DFT results

## FeCo2 [C2/m], biaxially strained by -1.5% in the (001) plane
MEAM (force field) results
volume per atom: 11.2 Å3/atom

## CdMg2ZnS3Se [Cm]
PBEsol+D3(BJ) results
volume per atom: 22.3 Å3/atom

## Ga5As4Sb [R3m], uniaxial strain ε = +2.4% along [0001]
PBE0 results
calculated minimum direct band gap: 0.916 eV

## Hf3Nb2N5 [R-3m]
PET-OMAD-S (machine-learned potential) results
volume per atom: 11.0 Å3/atom

## Mn2NiZnAl4 [Pmmm], -4.5% biaxial strain in the (001) plane
SevenNet-0 (machine-learned potential) results
volume per atom: 13.0 Å3/atom

## anti-Ruddlesden-Popper Ca4Sb2O [I4/mmm], -3% (001) biaxial strain, out-of-plane dimension fixed
DFT (r2SCAN) results
energy difference ΔE with respect to the unstrained lattice: 22.53 meV/atom
average of the two in-plane principal stresses (tension taken as positive): -4.918 GPa

## zincite (zinc(II) oxide)
rigid-ion Morse (force field) results
volume per atom: 11.6 Å3/atom
experimental value: volume 11.90 Å³/atom (298 K, diffraction)

## W2MoS3Se3 [Cm], biaxially strained by -1.5% in the (001) plane
PBE+D3(BJ) results
energy difference ΔE with respect to the unstrained lattice: 7.185 meV/atom
average of the two in-plane principal stresses (tension taken as positive): -4.039 GPa

## K2ReCl3Br3 [R3m]
DFT-PBE results
volume per atom: 30.9 Å3/atom

## silver(I) selenide [Fm-3m]
PW91 results
volume per atom: 22.6 Å3/atom
experimental value: Ag2Se (P212121): volume 19.86 Å³/atom (290 K, diffraction)

## YTeCl [P63mc], cell parameters taken from BiTeCl
GW (G₀W₀@PBEsol) results
calculated minimum direct band gap: 3.226 eV

## Pb2Zn2S3Se [P3m1]
DFT-PBEsol results
remark: doubtful
one-third of the trace of the high-frequency dielectric tensor: 8.389
directionally averaged long-wavelength refractive index: 2.896

## GaSc3O6 [R3]
rev-vdW-DF2 results
remark: doubtful
harmonic mean of the directional hole effective masses: 3.689 m_0

## La2Ni2In [P4/mbm]
DFT-PBE results
electronic density of states near the Fermi level (within about 0.2 eV): 0.743 states/eV per atom

## Ru2Pt [Immm]
optB88-vdW results
calculated band gap Eg: 0.00 eV

## Y3Sc2BN6 [P2/m]
hybrid DFT (HSE06) results
calculated band gap Eg: 1.33 eV

## manganese distannide [Fddd]
DFT-PBE results
remark: not the ground state
electronic density of states near the Fermi level (within about 0.4 eV): 0.661 states/eV per atom
degree of spin polarisation around EF: -6.51 %
largest local magnetic moment (spin contribution): 2.470 μB
experimental value: MnSn2 (I4/mcm): ordered moment 2.33 μB (for Mn)

## LuTaO4 [P-4m2]
MACE-MPA-0 (machine-learned potential) results
remark: without LO-TO splitting
highest-frequency Γ mode without LO–TO splitting: 656 cm^-1

## Bi2InGaO6 [P-6m2]
DFT-PBEsol results
bulk modulus K: 148 GPa

## BTO [Amm2], biaxially strained by -4.5% in the (010) plane
HSEsol results
calculated band gap Eg: 3.64 eV
experimental value: unstrained BaTiO3 (perovskite, P4mm): band gap 3.3 eV (approximate)

## cubic perovskite STO, biaxially strained by +2% in the (111) plane
RPBE results
volume per atom: 12.9 Å3/atom
experimental value: unstrained SrTiO3 (Pm-3m): volume 11.91 Å³/atom (diffraction)

## Zn2SSe [P3m1], P3m1 atomic arrangement with 38% mixed pairs
DFT-PBEsol results
remark: doubtful: it includes the strain energy of another functional's geometry
relative energy E_rel (reference: P63mc ordering): -0.030 meV/atom

## YSc2InN4 [I4/mmm]
DFT-PBEsol results
elastic stiffness constant C33: 339.8 GPa
elastic stiffness constant C44: 126.2 GPa
Poisson's ratio νH in the Hill approximation: 0.235
longitudinal sound velocity vl (polycrystalline): 7.752 km/s
transverse acoustic velocity vT in polycrystalline form: 4.562 km/s
Debye temperature from elastic constants: 650.7 K

## Cu9InSn2 [P2]
DFT-PBEsol results
mean Cu-site bond distance (CN = 12): 2.695 Å

## alpha-vanadium(V) oxide
DFT-PBEsol results
harmonic mean of the directional hole effective masses: 2.931 m_0

## Cs2OsBr6 [Fm-3m]
DFT-PBEsol results
largest local magnetic moment (spin contribution): 1.164 μB

## YScBN3 [Imm2]
DFT (r2SCAN) results
volume per atom: 11.9 Å3/atom

## MgZnO2 [P3m1], uniaxial [0001] strain of +1.6%, laterally clamped
DFT (LDA) results
calculated band gap Eg: 1.89 eV
experimental value: MgZnO2 (alloy, P63mc): band gap 4.5 eV (film)

## vacancy-ordered double perovskite cesium hexachlorotellurate [Fm-3m], biaxially strained by +2% in the (001) plane
DFT (r2SCAN) results
remark: doubtful
harmonic mean of the directional hole effective masses: 2.341 m_0

## Ca2Al3As3 [P4mm]
DFT-PBEsol results
ρ: 4.008 g cm⁻³
average distance from each atom to its closest neighbor: 2.835 Å
unit cell dimension a: 4.158 Å
cell parameter along the c axis: 9.250 Å
mean Al-site bond distance (CN = 12): 3.004 Å

## pre-perovskite PTO, uniaxial strain ε = +1% along [110]
MACE-MPA-0 (machine-learned potential) results
energy difference ΔE with respect to the unstrained lattice: 0.338 meV/atom
axial stress under uniaxial loading (tensile positive): 0.691 GPa

## YSc3AlN5 [Imm2], +2.4% (010) biaxial strain, out-of-plane dimension fixed
DFT-PBEsol results
calculated band gap Eg: 0.19 eV